SrCl2·6H2O (P321): theory against experiment

Formation energy. Calculations give -1.347 eV/atom with r2SCAN+rVV10. Experiment gives -2624 kJ/mol for SrCl2H12O6, or -1.295 eV per atom (formation enthalpy), -626.7 kcal/mol for SrCl2(H2O)6, or -1.294 eV/atom (formation enthalpy), -2623.8 kJ/mol for SrCl2(H2O)6, or -1.2949 eV/atom (formation enthalpy, 298 K) and -2628.7 kJ/mol for SrCl2(H2O)6, or -1.2974 eV/atom (formation enthalpy, 298.15 K).

Static dielectric constant. Calculations give 6.27 with r2SCAN and r2SCAN+rVV10. Measurements give 8.52 (298 K) and 8.5.

Density. Calculations give 2.05 g/cm³ with r2SCAN+rVV10. In the lab it is 1.96 g/cm³ (trigonal), 1.93 g/cm³ (288 to 298 K), 1.933 g/cm³ (290 K, listed as specific gravity) and 1.9 g/cm³.